Computed values

formula; space group; system; functional; remark; highest phonon wavenumber at q = 0 (without LO–TO splitting) [1/cm]; measured
tetragonal Al2TaTi; P4/mmm, no. 123; -; PBEsol; without LO-TO splitting; 311; -
trigonal WTaC; P3m1, no. 156; at the lattice parameters of TaNbC; PBEsol; without LO-TO splitting; 643; -
GaYN2; P-4m2; -; PBEsol; without LO-TO splitting; 601; -
fluorite CdF2; Fm-3m, no. 225; [001] axis strained uniaxially by -3%; PBEsol; without LO-TO splitting; 342; unstrained CdF2 (Fm-3m): highest zone-centre phonon 315 cm⁻¹ (300 K, Raman scattering)
cubic ZnSe; -; (111) in-plane biaxial strain of -2%; PET-OMat-S+D3(BJ) (machine-learned potential); without LO-TO splitting; 219; unstrained ZnSe (zinc blende, F-43m): highest zone-centre phonon 205 cm⁻¹ (powder, 300 K, Raman scattering)
CsCl-type AuLu; -; -; CHGNet 0.3.0 (machine-learned potential); without LO-TO splitting; 46; -
tetragonal BiLa2; I4/mmm, no. 139; -; PET-OMAD-S (machine-learned potential); without LO-TO splitting; 142; -
monoclinic Mo3Nb; P2/m, no. 10; -; r2SCAN; without LO-TO splitting; 260; -
orthorhombic CuTi; Pnma, no. 62; -; PBEsol; without LO-TO splitting; 282; -
antifluorite Mg2Ge; -; at the lattice parameters of Mg2Si; PBEsol; without LO-TO splitting; 260; -
zinc-blende SiGe; F-43m, no. 216; (001) in-plane biaxial strain of -2.4%, no out-of-plane cell relaxation; PET-OMat-S (machine-learned potential); without LO-TO splitting; 419; Si0.5Ge0.5 (diamond-type random alloy, Fd-3m): highest zone-centre phonon 490 cm⁻¹ (film, 300 K, Raman scattering)
TiAl3-type Pd3In; I4/mmm, no. 139; -; PBEsol; without LO-TO splitting; 207; -
AlSb; F-43m; at 4 GPa; PBEsol; without LO-TO splitting; 336; AlSb (F-43m) at ambient pressure: highest zone-centre phonon 319 cm⁻¹ (infrared reststrahlen reflectivity)
w-BN; -; (10-10) in-plane biaxial strain of -2%; non-SCC DFTB (tight binding); without LO-TO splitting; 1010; unstrained BN (hexagonal, AA' stacking, P63/mmc): highest zone-centre phonon 1366 cm⁻¹ (Raman spectroscopy)
TaNb2; Fd-3m; -; PET-MAD-S 1.6 (machine-learned potential); without LO-TO splitting; 353; -
clausthalite (PbSe); -; -; LDA; without LO-TO splitting; 57; zone-centre TO phonon 44 cm⁻¹ (300 K)
α-Sn; Fd-3m; -1% biaxial strain in the (001) plane; PET-OMAD-S (machine-learned potential); without LO-TO splitting; 186; Sn (diamond cubic (alpha-Sn), Fd-3m): highest zone-centre phonon 198 cm⁻¹ (film, 300 K, Raman spectroscopy)
fluorite-type LuH2; Fm-3m; -; PET-OMat-S (machine-learned potential); without LO-TO splitting; 1188; highest zone-centre phonon 1200 cm⁻¹ (powder, Raman spectroscopy)
B2 MgAu; Pm-3m, no. 221; -; PBEsol; without LO-TO splitting; 206; -
rhombohedral Y2C; R-3m, no. 166; +3% strain along the [0001] axis, no transverse cell relaxation; PET-OMat-S (machine-learned potential); without LO-TO splitting; 370; -
3R-CuLaO2; -; P = 4 GPa; PBEsol; without LO-TO splitting; 673; CuLaO2 (3-layer polytype, R-3m) at ambient pressure: highest zone-centre phonon 652 cm⁻¹ (powder, Raman)
wurtzite BP; P63mc, no. 186; -; LDA; without LO-TO splitting; 818; BP (zinc blende, F-43m): highest zone-centre phonon 794 cm⁻¹ (300 K, Raman scattering)
orthorhombic CdHgSeTe; Pmm2, no. 25; -; PBEsol; without LO-TO splitting; 171; -
tetragonal HfSiC2; P-4m2, no. 115; -; PBEsol; without LO-TO splitting; 745; -